Simulation summary

SnCd₄Se₅ (I4̄, tetragonal) by r²SCAN+SOC => calculated smallest direct gap 1.710 eV
Hf₃TiC₂Ge₂ (P3m1, trigonal) by r2SCAN => volume 15.2 Å³ per atom
Zr₃Te₂ (I4/mmm, tetragonal) by optB88-vdW => density of states within about 0.4 eV of the Fermi level 0.702 states/eV per atom
Ti₂V₃Ni (R3̄m, rhombohedral) by PBEsol (remark: without LO-TO splitting) => highest zone-center phonon 378 cm⁻¹
CdInGaSe₂Te₂ (C2, monoclinic), pressurized to 4 GPa by r2SCAN => longest distance from Ga to its first shell of neighbours 2.585 Å, change in volume -9.675 %
H₄PbNCl₃ (R3, rhombohedral), pressurized to 12 GPa by PBEsol => volume 13.7 Å³ per atom
calcium metaplumbate (C2/m, monoclinic) by PBEsol (remark: doubtful) => mean electronic relative permittivity 5.218, long-wavelength refractive index (mean over directions) 2.284
Cd₄Zn₂STe₅ (P3m1, trigonal) by PET-OMAD-S (machine-learned potential) => formation energy -0.37 eV per atom
C40 chromium disilicide by MS-PBEl => volume 11.7 Å³ per atom; vs observed: volume = 12.02 Å³/atom (diffraction)
Cs2MgZnSTe2 (Cm) by r2SCAN => mean distance from the Cs site to its 2 nearest neighbours 3.447 Å
Al₅P₄As (Imm2, orthorhombic), pressurized to 4 GPa by PET-MAD-S 1.6 (machine-learned potential) => mean lattice thermal conductivity at 300 K 57.48 W/(m K), mean lattice thermal conductivity at 300 K with a single isotope of each element 57.48 W/(m K)
Ba₂CuAl (R3m, rhombohedral) by LDA => calculated band gap 0.00 eV